Sn2Ge3S2Se3 (R3m), at 2 GPa by GGA-PBEsol → volume per atom 21.7 Å³/atom
Sn3HfO8 (C2/m) by r²SCAN → volume per atom 12.2 Å³/atom
Hf2ZrSSe5 (Cm), +2% biaxial strain in the (001) plane by rVV10 → volume per atom 26.2 Å³/atom
PtCu2Al2 (P3m1) by r²SCAN → volume per atom 14.7 Å³/atom
BeZnSnPbP$_4$ (I$\bar{4}$, No. 82) by r²SCAN → volume per atom 21.7 Å³/atom
BaTaO$_3$ (P4/mmm, No. 123) by r2SCAN+D3(BJ)-ATM → volume per atom 13.6 Å³/atom
Rb$_2$SeCl$_4$I$_2$ (I4/m, No. 87) by GGA-PBEsol → volume per atom 32.2 Å³/atom
MgCdSSe (P3m1, No. 156), 1.5 GPa by AM05 → volume per atom 25.3 Å³/atom
TaNbAs2 (Pc) by r²SCAN → volume per atom 17.5 Å³/atom
Ca2RuZnO6 (I4/m) by MACE-MPA-0 (machine-learned potential) → volume per atom 12.0 Å³/atom
SnGe4 (R3m), at 6 GPa by HSE → volume per atom 23.4 Å³/atom
HP3-silicon disulfide, +1% [100] uniaxial strain by PET-OMat-S (machine-learned potential) → volume per atom 23.4 Å³/atom [experimental value: unstrained SiS2 (I-42d): volume 21.34 Å³/atom (diffraction)]
BeZnSnSiAs$_4$ (I$\bar{4}$, No. 82) by DFT-LDA → volume per atom 21.1 Å³/atom
D019 YAl3 (P63/mmc) by PET-OMat-S (machine-learned potential) → volume per atom 19.7 Å³/atom
Sn2SO2 (Cm) by rVV10 → volume per atom 19.7 Å³/atom
Cd2MgPbSSe2Te (#1) by r²SCAN → volume per atom 30.1 Å³/atom
ZrSnTe (P4/nmm, No. 129) by r²SCAN → volume per atom 24.6 Å³/atom
HfRhNiCu (Pmmm, No. 47), +0.8% (001) biaxial strain by PET-OMat-S (machine-learned potential) → volume per atom 14.2 Å³/atom
Al$_3$P$_2$As (P$\bar{4}$m2, No. 115) by GFN1-xTB (tight binding) → volume per atom 21.5 Å³/atom
zircon-type yttrium orthovanadate by MACE-MPA-0 (machine-learned potential) → volume per atom 13.9 Å³/atom [experimental value: volume 13.28 Å³/atom (diffraction)]
TiMo5 (P2/m) by HSE03 → volume per atom 15.4 Å³/atom
Mg$_2$Sc$_2$Ni (I4/mmm, No. 139), -2% (001) biaxial strain by OFR2 → volume per atom 19.5 Å³/atom
Zn$_2$SSe (R3m, No. 160) by GGA-PBEsol → volume per atom 20.7 Å³/atom
Mg3Ti4Al (P4/mmm) by GGA-PBEsol → volume per atom 17.7 Å³/atom